Crystal & Symmetry & Method & Remark & Result & expt. \\
\hline
cadmium pertechnetate & P$\bar{3}$m1 & HSE & - & computed minimum vertical gap between the valence and conduction bands 4.74 eV; computed E$_{gap}$ with SO coupling 4.71 eV & - \\
Zn$_3$Sb$_4$O$_6$F$_6$ & I$\bar{4}$3m & GW (G0W0@r2SCAN) & - & computed minimum vertical gap between the valence and conduction bands 5.70 eV; QP renormalization factor Z$_{VBM}$ 0.80; quasiparticle residue at the bottom of the conduction band 0.84; computed E$_{gap}$ with SO coupling 5.66 eV; computed SOC-corrected minimum direct gap 5.66 eV & - \\
monoclinic TlGaS2 & C2/c & HSE & - & computed minimum vertical gap between the valence and conduction bands 2.38 eV; computed E$_{gap}$ with SO coupling 2.05 eV; computed SOC-corrected minimum direct gap 2.12 eV & smallest direct gap 2.62 eV (monoclinic, single crystal, low temperature, exciton peak plus estimated exciton binding energy, exciton absorption), band gap 2.45 eV (direct) \\
CeRb2CsF6 & P21/c & r2SCAN+U & - & computed minimum vertical gap between the valence and conduction bands 2.07 eV & - \\
ordered Cd$_{0.75}$Zn$_{0.25}$O & P$\bar{4}$3m & HSE & - & computed minimum vertical gap between the valence and conduction bands 1.21 eV; computed E$_{gap}$ with SO coupling 1.20 eV; computed SOC-corrected minimum direct gap 1.20 eV & Cd0.75Zn0.25O (alloy, Fm-3m): optical gap 2.8 eV \\
ordered AgTe$_{0.5}$S$_{0.5}$ & Cm & HSE & - & computed minimum vertical gap between the valence and conduction bands 1.34 eV; computed E$_{gap}$ with SO coupling 0.45 eV; computed SOC-corrected minimum direct gap 1.29 eV & - \\
BaAg$_2$SiTeSe$_3$ & Cm & HSE & - & computed minimum vertical gap between the valence and conduction bands 1.54 eV; computed E$_{gap}$ with SO coupling 1.18 eV; computed SOC-corrected minimum direct gap 1.53 eV & - \\
C11H11N5O5 & P-1 & HSE & - & computed minimum vertical gap between the valence and conduction bands 2.19 eV; computed E$_{gap}$ with SO coupling 2.15 eV & - \\
Cs$_2$TlF$_5$ & C2/m & HSE & - & computed minimum vertical gap between the valence and conduction bands 5.05 eV; computed E$_{gap}$ with SO coupling 5.01 eV; computed SOC-corrected minimum direct gap 5.01 eV & - \\
Cs$_2$RbAu$_3$ & P4/mmm & r²SCAN & - & computed minimum vertical gap between the valence and conduction bands 1.82 eV; computed E$_{gap}$ with SO coupling 0.99 eV & - \\
C$_{12}$H$_{34}$N$_2$Nd$_2$O$_{26}$P$_4$ & P$\bar{1}$ & HSE & 4f levels left out & computed minimum vertical gap between the valence and conduction bands 5.61 eV & - \\
ordered BaHf$_{0.5}$Ti$_{0.5}$O$_3$ & P4mm & HSE & - & computed minimum vertical gap between the valence and conduction bands 4.10 eV; computed E$_{gap}$ with SO coupling 4.05 eV; computed SOC-corrected minimum direct gap 4.09 eV & BaHf0.5Ti0.5O3 (alloy, amorphous): optical gap 4.6 eV (film, spectroscopic ellipsometry) \\
CaCoNp$_2$N$_4$ & Cmcm & HSE & - & computed minimum vertical gap between the valence and conduction bands 0.17 eV & - \\
Pb$_2$Bi$_2$Te$_4$S & P$\bar{3}$m1 & HSE & - & computed minimum vertical gap between the valence and conduction bands 0.96 eV; computed E$_{gap}$ with SO coupling 0.07 eV; computed SOC-corrected minimum direct gap 0.07 eV & - \\
MnTaO$_4$ & P2/c & HSE & - & computed minimum vertical gap between the valence and conduction bands 2.26 eV; computed E$_{gap}$ with SO coupling 2.26 eV & - \\
Sr$_2$LaNpO$_6$ & P2$_1$/c & r²SCAN & - & computed minimum vertical gap between the valence and conduction bands 1.17 eV; computed E$_{gap}$ with SO coupling 0.97 eV & - \\
BaMnH$_9$ & P6$_3$/mmc & HSE & - & computed minimum vertical gap between the valence and conduction bands 4.57 eV; computed E$_{gap}$ with SO coupling 4.32 eV & - \\
AuKCl2 & R-3m & r2SCAN+rVV10 & - & computed minimum vertical gap between the valence and conduction bands 4.15 eV; computed E$_{gap}$ with SO coupling 3.59 eV & - \\
inverse perovskite strontium lithium hydride & Pm$\bar{3}$m & HSE & - & computed minimum vertical gap between the valence and conduction bands 3.94 eV; computed E$_{gap}$ with SO coupling 2.77 eV & - \\
K$_3$O(NO$_2$) & I4cm & r²SCAN & - & computed minimum vertical gap between the valence and conduction bands 0.41 eV & - \\
FrInP2S7 & C2 & HSE & - & computed minimum vertical gap between the valence and conduction bands 3.15 eV; computed E$_{gap}$ with SO coupling 3.12 eV; computed SOC-corrected minimum direct gap 3.14 eV & - \\
Ba2MnPdO6 & R-3m & HSE & - & computed minimum vertical gap between the valence and conduction bands 1.73 eV & - \\
tellurium dibromide & P1 & r2SCAN+rVV10 & - & computed minimum vertical gap between the valence and conduction bands 1.53 eV; computed E$_{gap}$ with SO coupling 1.19 eV & - \\
defect chalcopyrite zinc indium telluride & - & HSE & - & computed minimum vertical gap between the valence and conduction bands 1.73 eV; computed E$_{gap}$ with SO coupling 1.42 eV; computed SOC-corrected minimum direct gap 1.42 eV & smallest direct gap 1.87 eV (reflectivity), band gap 1.4 eV (roughly, a direct gap, at an unstated temperature, by optical absorption) \\
NaLi3CrSbO6 & C2 & HSE & - & computed minimum vertical gap between the valence and conduction bands 4.81 eV; computed E$_{gap}$ with SO coupling 4.75 eV & - \\
Cu$_2$ZrSeS$_2$ & C2/m & HSE & - & computed minimum vertical gap between the valence and conduction bands 1.18 eV; computed E$_{gap}$ with SO coupling 1.03 eV & - \\
PbRhH$_2$F$_8$ & C2/m & HSE & - & computed minimum vertical gap between the valence and conduction bands 1.91 eV & - \\
Li$_5$BrO$_6$ & C2/m & HSE & - & computed minimum vertical gap between the valence and conduction bands 3.68 eV; computed E$_{gap}$ with SO coupling 3.39 eV & - \\
CsKCu2I4 & I222 & HSE & - & computed minimum vertical gap between the valence and conduction bands 3.82 eV; computed E$_{gap}$ with SO coupling 3.56 eV; computed SOC-corrected minimum direct gap 3.69 eV & - \\
SbO2F & Pnna & HSE & - & computed minimum vertical gap between the valence and conduction bands 3.69 eV; computed E$_{gap}$ with SO coupling 3.53 eV; computed SOC-corrected minimum direct gap 3.70 eV & - \\
NaLiCaCl$_4$ & Imma & HSE & - & computed minimum vertical gap between the valence and conduction bands 6.90 eV; computed E$_{gap}$ with SO coupling 6.89 eV & - \\
Sr$_2$GeS$_4$ & Pnma & HSE & - & computed minimum vertical gap between the valence and conduction bands 3.73 eV; computed E$_{gap}$ with SO coupling 3.73 eV & - \\